DFT results

| Formula | Space group | Case | Functional | Remark | Result | experiment |
|---|---|---|---|---|---|---|
| CeSnO4 | I41/amd, #141 | - | DFT (PBE) | - | bulk modulus K 134 GPa | - |
| PtNi2CuAl6 | P3m1, #156 | point defect Sn_Al (next to 6 Ni), 1 of 18 replaced | DFT-LDA | - | DOS within ~0.4 eV of E_F 0.216 states/eV per atom | - |
| scheelite ThGeO4 | - | - | DFT (r2SCAN) | - | atomic volume 12.8 A^3/atom | ThGeO4 (I41/amd): volume = 14.24 Å³/atom (diffraction) |
| CaH2GeO4 | I-42d | - | DFT (PBEsol) | - | atomic volume 10.2 A^3/atom | - |
| anatase HfO2 | I41/amd, #141 | (100) surface plane, d_slab = 4.0 Å | DFT (PBE) | - | electron affinity (EA) 2.89 eV | HfO2 (phase not stated): electron affinity = 2.5 eV |
| HfZrW4 | F-43m, #216 | point defect Ta_W, 1 of 16 replaced | DFT (PBE) | - | unit-cell edge length a 7.650 Å; mean dopant–neighbour distance over the 6 closest atoms 2.729 Å; ΔV_atom/V_atom 0.487 % | - |
| alpha-quartz SiO2 | P3221 | (0001) surface, 11.0 Å film | DFT (r2SCAN) | doubtful: it includes the strain energy of another functional's geometry | surface energy σ 2.51 J/m^2 | SiO2 (quartz, P3121): mean surface energy = 0.78 J/m² (powder) |
| W3MoTe8 | Pm | I substituting for Te (site 8 of 8), 1 in 16 | DFT-LDA | - | DOS within ~0.4 eV of E_F 0.313 states/eV per atom | - |
| TaReS4 | Pm | sheet, 2 layers | PBE+D3(BJ) | - | theoretical direct band gap 1.446 eV | - |
| WMoN2 | P3m1, #156 | point defect V_N⁰ (next to 1 Mo and 3 W), 36-atom supercell | r²SCAN+SOC | - | DOS within ~0.4 eV of E_F 0.630 states/eV per atom | - |
| MnFeNi2 | P4/mmm, #123 | (110) surface plane, d_slab = 7.4 Å | DFT (PBEsol) | - | theoretical electronic band gap 0.00 eV | - |
| Fe4Ni | C2/m, #12 | (100) surface plane, d_slab = 17.2 Å | revPBE | - | workfunction 3.62 eV | - |
| BaCaGa4P4 | P-3m1 | - | DFT (PBE) | - | lowest zone-center optical phonon frequency (negative if imaginary) 49.27 cm-1 | - |
| HfZr2W3N6 | P3, #143 | - | DFT (PBE) | - | formation energy from the elements -1.01 eV per atom | - |
| Mg2PCl | P-6m2, #187 | (11-20) surface plane, d_slab = 11.2 Å | DFT (PBEsol) | - | theoretical electronic band gap 1.49 eV | - |
| GaBAl6N8 | Pm | - | optB88-vdW | doubtful: it includes the strain energy of another functional's geometry | ΔE_mix vs. Pm GaAl3N4 and Pm BAl3N4 20.68 meV atom⁻¹ | - |